pyrochlore Lu2Ti2O7 (Fd-3m) was studied in PBEsol, where its volume per atom equals 11.3 Å3/atom.

NbTaK₂O₆ (Pmm2) was studied in PBE, where its volume per atom equals 13.2 Å3/atom.

Within r2SCAN, BiSnAu₂ (P6̄m2) is found to have a volume per atom of 24.5 Å3/atom.

ZrCe₂O₆ (I4/mmm) was studied in PBE, where its volume per atom equals 12.8 Å3/atom.

Ni₃Co₅Fe₂ (P3m1) was studied in EAM (force field), where its volume per atom equals 11.1 Å3/atom.

Within PET-OMat-S+D3(BJ) (machine-learned potential), Bi₂Sb₂S₃Se₃ (R3m) (at a pressure of 3 GPa) is found to have a volume per atom of 24.3 Å3/atom.

CrZrN₂ (P6̄m2) was studied in PBEsol, where its volume per atom equals 10.0 Å3/atom.

Within PBE, NbV₃Li₂O₈ (R3̄m) is found to have a volume per atom of 10.7 Å3/atom.

ZrTiO4 (C2/m) (+0.75% biaxial strain in the (010) plane) was studied in PBEsol, where its volume per atom equals 13.3 Å3/atom.

Within EAM (force field), C15 ZrFe2 (Fd-3m) (-2.25% uniaxial strain along [110]) is found to have a volume per atom of 13.5 Å3/atom. Experiment gives unstrained ZrFe2 (Fd-3m) a volume of 14.83 Å³/atom (diffraction).

Si7C (P-43m) (-0.8% biaxial strain in the (111) plane) was studied in PBEsol, where its volume per atom equals 17.0 Å3/atom.

Within PBE, NiAu (C2/m) (-3% biaxial strain in the (100) plane) is found to have a volume per atom of 13.9 Å3/atom.